{"compound": "rock-salt calcium monosulfide", "system": "+4.5% shear, axes [110] and [001]", "method": "B3PW91", "calculated Eg [eV]": 4.15, "experimental value": "unstrained CaS (Fm-3m): band gap 4.4 eV"}
{"compound": "C5Si7", "space_group": "P3m1", "system": "P = 1.5 GPa", "method": "GFN1-xTB (tight binding)", "N(E) within ~0.4 eV of EF [states/eV per atom]": 0.154}
{"compound": "NiCoFe2B2", "space_group": "Cm", "method": "SevenNet-0 (machine-learned potential)", "Voigt–Reuss–Hill shear modulus [GPa]": 86.51, "VRH-averaged elastic modulus E [GPa]": 226.9}
{"compound": "lead(II) zirconate", "space_group": "Amm2", "system": "(001) plane strained biaxially by -2.4%", "method": "PET-MAD-S 1.6 (machine-learned potential)", "volume per atom [Å³ per atom]": 14.3, "experimental value": "unstrained PbZrO3 (Amm2): volume 14.36 Å³/atom (diffraction)"}